Calculated properties

- TiMoN2 (P3m1): PET-MAD-S 1.6 (machine-learned potential) bulk modulus B_0 287 GPa
- gallium phosphide (GaP) (No. 216), fixed GaAs cell: HSE06 calculated VBM–CBM gap 1.39 eV [experimental value: unstrained GaP (F-43m): band gap 2.26 eV (approximate)]
- TiHfCN (P4/mmm), +2% biaxial strain in the (001) plane: PET-OMat-S (machine-learned potential) lowest ω_opt(Γ) (< 0 if imaginary) 212.1 cm^-1
- Ba2NiWO6 (Fm-3m): PBEsol volumetric mass density 7.926 g/cm^3, average nearest-neighbor distance 2.127 Å, length of lattice vector a 8.010 Å, mean bond length between the Ni site and its 6 nearest neighbours 2.072 Å [experimental value: a = 8.075 Å (polycrystal, powder X-ray diffraction)]
- CdZnTe2 (R3m), -4.5% biaxial strain in the (0001) plane: HSE06@PBE calculated smallest valence-to-conduction band gap at the same k-point 1.450 eV
- Pb2HfTiO6 (Fm-3m): rSCAN effective mass of electrons 0.84 m0
- AlTaO4 (C2/c): PBEsol mean atomic volume 9.4 Å³ per atom [experimental value: AlTaO4 (C2/m): volume 11.73 Å³/atom (diffraction)]
- ZrV2N3 (P-3m1): r²SCAN D(E) averaged from about 0.2 eV below to about 0.2 eV above E_F 0.669 states/eV per atom
- In2Te3 (Immm): PBE+D3(BJ) mean atomic volume 29.9 Å³ per atom [experimental value: In2Te3 (F-43m): volume 35.18 Å³/atom (diffraction)]
- B20 nickel monosilicide: PBE (remark: without LO-TO splitting) maximum zone-center phonon frequency (no LO-TO splitting) 367 cm^-1 [experimental value: NiSi (Pnma): highest zone-centre phonon 398 cm⁻¹ (film, Raman scattering at room temperature)]
- SnSi2CGe2 (I-4m2), -0.8% biaxial strain in the (001) plane: PBEsol (remark: doubtful) D(E) averaged from about 0.2 eV below to about 0.2 eV above E_F 0.315 states/eV per atom, elastic strain energy 0.587 meV atom⁻¹
- ZrSi5N8 (I-4), on the lattice of GeSi5N8: PBE effective mass of electrons 1.04 m0
- Ni2In-type rubidium sulfide: PET-OMAD-S (machine-learned potential) mean atomic volume 31.7 Å³ per atom [experimental value: Rb2S (Fm-3m): volume 37.31 Å³/atom (diffraction)]
- Ge5SiN8 (Pm): PBE effective mass of electrons 0.28 m0
- AlHf2VO8 (I-4): PBEsol calculated VBM–CBM gap 1.68 eV
- barium aluminum tantalate (Ba2AlTaO6) (No. 123): HSE06@PBE calculated VBM–CBM gap 2.78 eV
- NiCu (No. 43): PBE (remark: doubtful: it includes the strain energy of another functional's geometry) energy per atom referenced to the P-6m2 atomic arrangement 14.76 meV atom⁻¹
- Au2P (Fd-3m): PET-OMat-S (machine-learned potential) mean atomic volume 19.2 Å³ per atom
- normal spinel zinc orthostannate (No. 227): SevenNet-0+D3(BJ) (machine-learned potential) formation energy -1.51 eV/atom
- HfZr2TiO8 (I-42m), -3% biaxial strain in the (110) plane: PBEsol lowest ω_opt(Γ) (< 0 if imaginary) 57.54 cm^-1
- spinel zinc indate (No. 227), uniaxially strained by +2% along [111], zero transverse strain: PBE effective mass of electrons 0.16 m0
- RuCoPtSi6 (No. 44), -0.75% (100) biaxial strain: PBE length of lattice vector a 3.884 Å, b-axis length 6.135 Å, c-axis lattice parameter 10.88 Å, volumetric mass density 6.709 g/cm^3, average nearest-neighbor distance 2.336 Å, shortest Co–neighbor distance in the first coordination shell 2.300 Å
- Y2AlBN4 (No. 8), under 2.5 GPa: PBE hole effective mass (harmonic mean over directions) 1.858 m0
- Hf2ZrNbO8 (P-4m2): PBE formation energy -3.19 eV/atom